DFT results

Crystal	Symmetry	System	Method	Remark	Result	observed
hexagonal PtAl$_6$Ge$_2$	No. 189	-	PET-OMAD-S (machine-learned potential)	-	volume 16.7 Å^3/atom	-
tetragonal CdHg$_2$ZnTe$_4$	No. 82	-	r2SCAN	-	calculated direct gap E$_g$,dir 0.414 eV	-
ZrTaGa	Imma	-	LDA	-	electronic density of states near the Fermi level (within about 0.2 eV) 0.726 states/eV per atom	-
tetragonal Sr$_2$TiRuO$_6$	No. 87	5 GPa	PBEsol	without LO-TO splitting	ω$_{max}$(Γ) 832 cm^-1	-
trigonal ordered MoS$_{0.5}$Te$_{1.5}$	No. 164	-	BEEF-vdW	without LO-TO splitting	ω$_{max}$(Γ) 385 cm^-1	-
hexagonal ScZrNi$_4$Ga$_2$	No. 187	-	r2SCAN+rVV10	-	calculated bandgap 0.00 eV	-
ZrGe2C3	Imm2	-	PET-OMat-S (machine-learned potential)	-	volume 13.7 Å^3/atom	-
rhombohedral cesium bromodichloride (CsBrCl$_2$)	No. 166	-	LDA	-	mean electronic dielectric constant ε$_∞$ 3.371; polarization-averaged long-wavelength refractive index 1.836; optical anisotropy Δn (n$_e$ − n$_o$) 0.564	-
V4GeTe8	F-43m	-	r2SCAN	-	total magnetic moment per atom 0.58 μB per atom	-
cubic IrPS	No. 198	uniaxially strained by +2.4% along [001]	HSE06	-	calculated direct gap E$_g$,dir 3.129 eV; E$_{strain}$ 11.72 meV per atom; uniaxial stress (tension positive) 10.26 GPa	-
SrRhGa6	P4/mmm	-	vdW-DF-cx	-	electronic density of states near the Fermi level (within about 0.2 eV) 0.325 states/eV per atom	-
β1-Cu$_3$Al	-	-	PET-OMAD-S (machine-learned potential)	without LO-TO splitting	ω$_{max}$(Γ) 290 cm^-1	-
cubic cadmium monoxide (CdO)	No. 223	-	HSE06	-	calculated direct gap E$_g$,dir 1.527 eV	CdO (rock salt, Fm-3m): smallest direct gap = 2.3 eV
orthorhombic silicon(IV) selenide	No. 72	2 GPa	r2SCAN+D3(BJ)	without LO-TO splitting	ω$_{max}$(Γ) 513 cm^-1	SiSe2 (bulk chain structure of edge-sharing tetrahedra, Ibam) at ambient pressure: highest zone-centre phonon = 515 cm⁻¹ (Raman)
YAlN2	P3m1	-3% uniaxial strain along [1-100]	r2SCAN	-	volume 14.1 Å^3/atom	-
tetragonal BaAg$_2$S$_2$	No. 141	-	GLLB-SC	-	calculated direct gap E$_g$,dir 3.958 eV	-
rhombohedral Cd$_6$ZnTe$_7$	No. 160	-	Stillinger-Weber (force field)	without LO-TO splitting	ω$_{max}$(Γ) 259 cm^-1	-
orthorhombic Mg$_2$VAs$_3$	No. 36	-	PBEsol	-	volume 24.6 Å^3/atom	-
K2LaRuO6	Fm-3m	-	r2SCAN	-	a-axis lattice constant 8.489 Å; mass density 4.498 g/cm³; ⟨d$_{NN}$⟩ 2.153 Å	-
orthorhombic GaAlBN$_3$	No. 44	-	MACE-MPA-0 (machine-learned potential)	-	Debye temperature Θ$_D$ from the average sound velocity 811.0 K	-
orthorhombic Sc$_2$RuIr	No. 65	-	HSE06	-	calculated bandgap 0.00 eV	-
orthorhombic MgZr$_3$N	No. 47	-	HSE06	-	B$_0$ 105 GPa	-
tetragonal nickel monogermanide (NiGe)	No. 129	ε$_{biax}$ = -4.5% in the (110) plane, all other strains zero	MS2	-	electronic density of states near the Fermi level (within about 0.2 eV) 0.272 states/eV per atom; average Fermi velocity 6.185 10⁵ m/s	-
trigonal Cs$_2$RbCl$_3$	No. 164	-	LDA	-	volume 36.1 Å^3/atom	-
hexagonal Ru$_5$Ni	No. 187	uniaxially strained by +2.4% along [1-100]	r2SCAN	-	electronic density of states near the Fermi level (within about 0.2 eV) 0.922 states/eV per atom; E$_{strain}$ 10.11 meV per atom; uniaxial stress (tension positive) 10.21 GPa	-
orthorhombic Sc$_3$GaO	No. 47	-	SevenNet-l3i5 (machine-learned potential)	-	Debye temperature Θ$_D$ from the average sound velocity 347.4 K	-
hexagonal CaCdPH	No. 186	-	PBEsol+D3(BJ)-ATM	-	B$_0$ 61 GPa	-
rhombohedral ordered Ba$_{0.5}$Sr$_{0.5}$Te	No. 160	-	DD-RSH-CAM	-	calculated bandgap 2.88 eV	-
nine-layer rhombohedral barium ruthenium trioxide	-	-	PET-OMat-S (machine-learned potential)	without LO-TO splitting	ω$_{max}$(Γ) 587 cm^-1	highest zone-centre phonon = 625 cm⁻¹ (9-layer polytype, single crystal, 300 K, Raman scattering)
monoclinic Hf$_2$ZrS$_2$Se$_4$	No. 12	-3% (001) biaxial strain	r2SCAN+D3(BJ)	-	maximum distance from Hf to its first-shell neighbors 2.661 Å; perpendicular strain ε$_⊥$ along the (001) normal 1.990 %	-
orthorhombic AlSnSeS	No. 46	-	AM05	-	volume 24.6 Å^3/atom	-
tetragonal NaK$_2$Cl$_3$	No. 139	-	LDA	-	volume 25.8 Å^3/atom	-